Simulation summary

## TiGePTe2, sheet, +1% biaxial strain in its plane
PET-OMat-S (machine-learned potential) results
remark: without LO-TO splitting
highest optical phonon frequency at Γ: 271 cm^-1

## ScAg2 (space group P6/mmm), at 3 GPa
revTPSS results
mean density of states in a window of roughly ±0.2 eV centred on EF: 0.915 states/eV per atom
Fermi-surface average of vF: 4.167 10⁵ m/s

## orthorhombic SrPbZr2O6 (space group Pmm2, orthorhombic), +1.6% biaxial (010) strain at constant perpendicular cell length
PBE results
remark: doubtful
hole effective mass (harmonic mean over directions): 1.954 m_0

## trigonal KEuPt2As2 (space group P-3m1, trigonal)
PBE results
net magnetization: 1.15 Bohr magnetons per atom

## trigonal Sb2S3 (space group P-3m1, trigonal)
PBE0 results
calculated E_gap: 1.35 eV
lab value: Sb2S3 (Pnma): band gap 1.7 eV (0 K)

## Ga2Se3 (space group R-3c)
PBEsol results
E_form: -0.42 eV atom⁻¹
lab value: Ga2Se3 (phase not stated): formation enthalpy -406 kJ/mol

## monoclinic GaAl6SbAs6 (space group Cm, monoclinic)
PET-MAD-S 1.6 (machine-learned potential) results
volume: 23.8 A^3/atom

## RbFeF3 (space group Pm-3m)
PBE results
remark: not the ground state
largest local magnetic moment (spin contribution): 3.582 Bohr magnetons
lab value: ordered moment 4.6 μB (for Fe)

## tetragonal SrCuNiAs2 (space group I-4m2, tetragonal), ε_[100] = +3%, uniaxial
PBE results
remark: doubtful: it includes the strain energy of another functional's geometry
E(ε) − E(0): -1.409 meV/atom

## tetragonal Zn3P2
PBEsol results
volume: 17.9 A^3/atom
lab value: volume 18.59 Å³/atom (diffraction)

## cubic NaTaO3 (space group Pm-3m)
r2SCAN results
calculated smallest direct gap: 3.544 eV
lab value: NaTaO3 (perovskite, Pnma): band gap 4.0 eV (approximate)

## trigonal Ga4TeSe2S (space group P3m1, trigonal)
HSE06 results
calculated E_gap: 1.39 eV

## K2SiF6 (space group Fm-3m), +1% biaxial strain in the (111) plane
HSE06@PBE results
calculated smallest direct gap: 10.37 eV
lab value: unstrained K2SiF6 (Fm-3m): optical gap 9.6 eV (powder, 7.3 K, exciton peak in synchrotron VUV luminescence excitation spectrum)

## monoclinic Cd4N6ICl (space group C2, monoclinic)
vdW-DF-cx results
volume: 14.5 A^3/atom

## hexagonal Zn3PbTe4 (space group P63mc, hexagonal)
PBEsol results
remark: doubtful
hole effective mass (harmonic mean over directions): 0.478 m_0

## trigonal AlInAs2 (space group P-3m1, trigonal), external pressure of 1 GPa
LDA results
mean density of states in a window of roughly ±0.2 eV centred on EF: 0.452 states/eV per atom

## tetragonal Al2PN (space group P-4m2, tetragonal)
PBE results
remark: doubtful
mean density of states in a window of roughly ±0.2 eV centred on EF: 0.081 states/eV per atom

## orthorhombic K3TaNb2O9 (space group Amm2, orthorhombic), (100) plane strained biaxially by +1.5%
r2SCAN results
E(ε) − E(0): 3.432 meV/atom
direction-averaged in-plane stress σip (positive for tension): 2.914 GPa

## tetragonal Fe2CoNi (space group P4/mmm, tetragonal), ε_[001] = +1%, uniaxial
LDA results
net magnetization: 1.91 Bohr magnetons per atom

## monoclinic Li2VO3 (space group Cc, monoclinic)
PBE results
net magnetization: 0.17 Bohr magnetons per atom

## orthorhombic Sc2PCl (space group Fmmm, orthorhombic), external pressure of 6 GPa
r2SCAN results
mean density of states in a window of roughly ±0.2 eV centred on EF: 0.593 states/eV per atom

## kotulskite (PdTe) (space group P63/mmc, hexagonal)
PBEsol results
basal-plane ρλ: 11.56 10⁻¹⁶ Ω m²
product of resistivity and electron mean free path along the c direction: 6.884 10⁻¹⁶ Ω m²

## h-BN, (0001) plane strained biaxially by +2%
GW (G0W0 from LDA) results
calculated E_gap: 4.73 eV
lab value: unstrained BN (h-BN, P63/mmc): band gap 6.1 eV

## orthorhombic RbPtFeF5 (space group Imma, orthorhombic)
PBE+U results
volume: 16.9 A^3/atom